First-principles data

Measurements on unstrained InTe (Fm-3m) find a volume of 29.22 Å³/atom (diffraction). Calculations on monoclinic indium(II) telluride [C2/m] (-1.5% biaxial strain in the (001) plane) with PBE+D3(BJ) yield an average volume per atom of 30.5 Å³ per atom.